First-principles data

When Cs₂F₆Ge (space group Fm3̄m, no. 225) is calculated with PBE0, the E_form is -2.90 eV per atom.
We ran r2SCAN+rVV10 on AsLi₂Na (space group Pnma, no. 62) and found that its mass per unit volume is 2.46 g cm⁻³, its energy relative to competing phases is 12 meV per atom and its cohesion energy is 2.57 eV per atom.
When INbSe (space group R3m, no. 160) is calculated with r2SCAN+D4, the E_form is -0.92 eV per atom.
We ran r2SCAN on HfO₁₂Si₃Zr₂ (space group I4₁/amd, no. 141) and found that its E_form is -3.43 eV per atom.
When AlTcZr (space group Cmcm, no. 63) is calculated with r2SCAN, the magnetic moment per atom is 0.00 μ_B/atom.
When Mn₇O₈ (space group C2, no. 5) is calculated with r2SCAN+U, the highest magnetic moment on any atom is 4.01 μ_B, the magnetization is 0.30 T and the energetic preference for ferromagnetism over the lowest-lying alternative ordering is -129 meV per magnetic atom.
When Cl₄Mo (space group C2/m, no. 12) is calculated with r2SCAN+rVV10, the magnetic moment per atom is 0.20 μ_B/atom.
We ran r2SCAN+U on CrMn₂O₆Tc (space group P1, no. 1) (remark: the magnetic order is undecided) and found that its magnetic moment per atom is 0.90 μ_B/atom.
We ran r2SCAN on F₇Fe₂K (space group I4/mmm, no. 139) and found that its mass per unit volume is 3.90 g cm⁻³, its energy relative to competing phases is 82 meV per atom and its cohesion energy is 4.30 eV per atom.
When CoFeSb₂Ti₂ (space group I4̄2d, no. 122) is calculated with PBE, the E_form is -0.50 eV per atom.
We ran r2SCAN on In₇MgZr₂ (space group P4/mmm, no. 123) and found that its magnetic moment per atom is 0.00 μ_B/atom.
When 4H-Ge (space group P6₃/mmc, no. 194) is calculated with r2SCAN, the atomic volume is 22.8 Å³/atom. Experiment gives Ge (Fd-3m) a volume of 22.63 Å³/atom (298 K, diffraction).
When P₄Ru (space group C2/c, no. 15) is calculated with r2SCAN+rVV10, the magnetic moment per atom is 0.00 μ_B/atom.
We ran HSE06 on F₆HgPt (space group R3̄m, no. 166) and found that its calculated smallest valence-to-conduction band separation at the same k-point is 2.45 eV.
We ran r2SCANh on F₂HgO₄Zr₂ (space group C2/m, no. 12) and found that its calculated band-gap energy is 4.84 eV.
We ran r2SCAN on BaClO₄Re (space group I4̄, no. 82) and found that its magnetic moment per atom is 0.00 μ_B/atom.
When GaKO₂ (space group P2₁2₁2₁, no. 19) is calculated with PBEsol, the E_form is -1.89 eV per atom.
We ran r2SCAN on B₃CaSi (space group Cmmm, no. 65) and found that its mass per unit volume is 2.59 g cm⁻³, its energy relative to competing phases is 21 meV per atom, its cohesion energy is 5.51 eV per atom and its D(EF) is 0.14 per eV per atom.
When MnVO3(SO4) (space group P21) is calculated with r2SCAN+U+rVV10 (remark: the magnetic order is undecided), the highest magnetic moment on any atom is 3.26 μ_B, the magnetization is 0.34 T and the energetic preference for ferromagnetism over the lowest-lying alternative ordering is 0.0 meV per magnetic atom.
We ran r2SCAN on AuSi₃Sr₂ (space group Fmmm, no. 69) (spin polarization neglected) and found that its mass per unit volume is 5.36 g cm⁻³, its cohesion energy is 4.19 eV per atom and its D(EF) is 0.11 per eV per atom.
When Mg₅Mn₂O₇ (space group I4/mmm, no. 139) is calculated with r2SCANh, the r2SCANh band gap is 3.38 eV and the r²SCANh direct–fundamental gap difference is 0.45 eV.
When As₃BaMn₂Ni₂ (space group P4̄m2, no. 115) is calculated with r2SCAN, the atomic volume is 19.2 Å³/atom.
We ran r2SCAN on Ag₂O₆RuTa (space group C2/c, no. 15) and found that its mass per unit volume is 7.33 g cm⁻³, its energy relative to competing phases is 33 meV per atom and its cohesion energy is 5.19 eV per atom.
We ran r2SCAN on CoNb₄P (space group P4/mcc, no. 124) and found that its E_form is -0.45 eV per atom.
We ran a learned potential, which relaxed it where DFT didn't on TiIr2B4 (space group Immm) and found that its volume after relaxation with a machine-learning potential only is 9.35 Å³/atom, its formation energy from geometry optimization with a machine learning interatomic potential alone is -0.475 eV per atom and its energy relative to competing phases after MLIP-only relaxation is 70 meV per atom.
We ran r2SCAN+rVV10 on BeF₄Sn (space group P2₁/m, no. 11) and found that its mass per unit volume is 4.07 g cm⁻³, its energy relative to competing phases is 7 meV per atom and its cohesion energy is 4.79 eV per atom.
We ran r2SCAN+rVV10 on Br₂Ca₃Fe₂O₄ (space group I4/mmm, no. 139) and found that its highest magnetic moment on any atom is 3.27 μ_B, its magnetization is 0.00 T and its energetic preference for ferromagnetism over the lowest-lying alternative ordering is -45 meV per magnetic atom.
When Lu3BeSiAsS6 (space group P63) is calculated with r2SCANh, the calculated band-gap energy is 2.62 eV.
We ran r2SCAN+rVV10 on BaPtS₆Sc₂ (space group P1̄, no. 2) and found that its calculated band-gap energy is 1.37 eV.
When CuPt3O6 (space group Cmmm) is calculated with PBE, the magnetic moment per atom is 0.00 μ_B/atom.
When Ti2SnGeO6 (space group R3) is calculated with r2SCAN+rVV10, the magnetic moment per atom is 0.00 μ_B/atom.
We ran PBE on MgZn2-type DyMg₂ and found that its bulk elastic modulus is 43 GPa.